1. tetragonal Fe [I4/mmm, #139]: MEAM (force field) (remark: doubtful: it relaxed to a cell whose proportions differ from the given one's by over 8%) mean atomic volume 11.8 A^3/atom; vs experimental value: Fe (Im-3m): volume = 11.70 Å³/atom (8 K, diffraction)
2. defect chalcopyrite HgGa2S4: PBEsol mean atomic volume 22.2 A^3/atom; vs experimental value: volume = 22.21 Å³/atom (diffraction)
3. hexagonal ScNi6AsP3 [P-6m2, #187], -2.4% axial strain in the [0001] direction: PBE mean atomic volume 12.5 A^3/atom
4. trigonal KMgNiO6I [P312, #149], (0001) biaxial strain, ε = +3.6%: CHGNet 0.3.0+D3(BJ) (machine-learned potential) mean atomic volume 15.9 A^3/atom